Calculated properties

When Fr2AsOF5 (I4mm) is calculated with LDA, the atomic volume is 19.7 Å³ per atom.
We ran PET-OMat-S (machine-learned potential) on RuIrNi3Al5 (P4mm) and found that its atomic volume is 12.7 Å³ per atom.
We ran r2SCAN+D3(BJ) on C5H4N2O3S2 (P-1) (under 2 GPa) (remark: doubtful: the cell isn't fully relaxed) and found that its atomic volume is 9.9 Å³ per atom. Experiment gives C5H4N2O3S2 (P-1) at ambient pressure a volume of 11.38 Å³/atom (293 K, diffraction).
We ran SevenNet-l3i5+D3(BJ) (machine-learned potential) on La2Zr2SiO9 (C2/m) and found that its atomic volume is 13.9 Å³ per atom.
We ran HSE06 on ordered Cs2Rb0.5K0.5Bi (P-62m) and found that its atomic volume is 55.0 Å³ per atom.
We ran PBEsol on GeTl2S4 (C2/m) and found that its atomic volume is 22.4 Å³ per atom.
When I2Br (C2) ([100] axis strained uniaxially by -0.5%) is calculated with HSE06+D3 (remark: doubtful: it relaxed to a cell whose proportions differ from the given one's by over 8%), the atomic volume is 45.4 Å³ per atom.
When Tl2Ni3Se4 (Fmmm) is calculated with PBEsol, the atomic volume is 20.9 Å³ per atom.
When Zn3InGaSe6 (R3) is calculated with r2SCAN, the atomic volume is 24.8 Å³ per atom.
We ran r2SCAN0 on NaHoO2 (R-3m) and found that its atomic volume is 13.6 Å³ per atom.
We ran PBEsol on Zr3WSe6 (R-3) and found that its atomic volume is 21.1 Å³ per atom.
We ran PET-MAD-S 1.6+D3(BJ) (machine-learned potential) on PAt3 (R-3) (+0.75% biaxial strain in the (0001) plane) (remark: doubtful: it relaxed to a cell whose proportions differ from the given one's by over 8%) and found that its atomic volume is 42.8 Å³ per atom.